Computed values

r²SCAN predicts that the tungsten aluminum boride W3Al5B [#63] has a volume per atom of 14 Å³/atom. r²SCAN+rVV10 gives intermetallic LiPtBi [#194] a volume per atom of 19 Å³/atom. r²SCAN gives Ca2AlTaO6 [R3] a volume per atom of 12 Å³/atom. r²SCAN gives ScTa40Sb8Se8 [P4/mmm] a volume per atom of 21 Å³/atom. r²SCAN+rVV10 predicts that CsDyZnSe3 [Cmcm] has a volume per atom of 29 Å³/atom. Experimentally, it has a volume of 29.59 Å³/atom (153 K, diffraction). r²SCAN predicts that LaLuB2O6 [#2] has a volume per atom of 12 Å³/atom. r²SCAN predicts that intermetallic Co2IrPd6Pt [#123] has a volume per atom of 14 Å³/atom. r²SCAN predicts that Na3LiCd4Al4P8 [P1] has a volume per atom of 21 Å³/atom. r²SCAN+rVV10 predicts that anhydrous magnesium sulfate [#12] has a volume per atom of 11 Å³/atom. In experiments on MgSO4 (Pnma), the volume is 11.35 Å³/atom (diffraction). r²SCAN gives molybdenum monocarbide [#71] a volume per atom of 10 Å³/atom. HSE06 predicts that the lanthanum bismuth scandium oxide LaBiSc2O6 [#26] has a volume per atom of 13 Å³/atom. r²SCAN+rVV10 gives Y5SiTe4 [#87] a volume per atom of 28 Å³/atom. r²SCAN+rVV10 gives the indium gallium sulfide In7Ga5S18 [#8] a volume per atom of 23 Å³/atom. r²SCAN+rVV10 predicts that RbKPbSnBr2Cl4 [#2] has a volume per atom of 33 Å³/atom. r²SCAN+rVV10 gives Cs2Pd9Pt4Rh2Te30 [#8] a volume per atom of 27 Å³/atom. r²SCAN predicts that Ba3SrZr2Nb2O12 [#148] has a volume per atom of 15 Å³/atom.